First-principles data

Task: estimate the DFT (LDA) result for tetragonal RbMgAgTe2 (#119) (+1% uniaxial strain along [001]).
Answer: calculated minimum direct band gap 1.486 eV

Task: estimate the r²SCAN+rVV10 result for rhombohedral Mg2Cd3SeTe4 (#160) (+2.4% biaxial strain in the (10-10) plane).
Answer: calculated minimum direct band gap 0.885 eV

Task: estimate the DD-r²SCANH result for Sn3ZnO4 (Pm).
Answer: calculated minimum direct band gap 2.482 eV

Q: What does r²SCAN+SOC give for Rb2AcBiS4 (P2/m) (at 6 GPa)?
A: The calculated minimum direct band gap is 2.092 eV.

Q: What does HISS+SOC give for orthorhombic CdHgSe2 (#31)?
A: The calculated minimum direct band gap is 0.809 eV.

Q: What does DFT-r2SCAN give for rhombohedral MgSnBr6 (#148) (-3% biaxial strain in the (0001) plane)?
A: The calculated minimum direct band gap is 1.673 eV.

Task: estimate the DFT (LDA) result for Li2TlI3 (P-4m2) (at 1 GPa).
Answer: calculated minimum direct band gap 3.046 eV

Q: What does DFT-r2SCAN give for tetragonal LiY2AuO2Te2 (#115) (+2.4% uniaxial strain along [100], other dimensions held)?
A: The calculated minimum direct band gap is 1.540 eV.

Task: estimate the DFT-HSE06 result for rhombohedral Sc2PbZrO6 (#146).
Answer: calculated minimum direct band gap 4.355 eV, Voigt–Reuss–Hill shear modulus 66.95 GPa, Hill-averaged Young's modulus 175.4 GPa, elastic constant C11 281.2 GPa, elastic constant C12 138.9 GPa and elastic constant C13 91.28 GPa

Q: What does HISS give for rhombohedral In4GaAsSb4 (#160) (at 4.5 GPa) (remark: doubtful)?
A: The calculated minimum direct band gap is 0.472 eV.

Task: estimate the DFT-HSE06 result for cubic AgBa2ReO6 (#225) (remark: doubtful: two programs disagree under PBEsol).
Answer: calculated minimum direct band gap 2.293 eV

Task: estimate the DFT-PBEsol result for KAgAu2Se2 (C2/m).
Answer: calculated minimum direct band gap 1.532 eV

Task: estimate the DFT-r2SCAN result for monoclinic Rb6Au2IBr3 (#5).
Answer: calculated minimum direct band gap 3.739 eV

Task: estimate the DFT-PBEsol result for monoclinic Sr2CdPbTe4 (#10).
Answer: calculated minimum direct band gap 1.117 eV

Task: estimate the LC-ωPBE result for tetragonal In4AlP5 (#119).
Answer: calculated minimum direct band gap 6.392 eV
When Al0.2In0.8P (P63mc) is measured, the band gap is 1.8 eV (nanostructure, 300 K, broad cathodoluminescence peak assigned to the shell).

Task: estimate the DD-PBE0 result for AuCuGa2O4 (P-6m2).
Answer: calculated minimum direct band gap 2.970 eV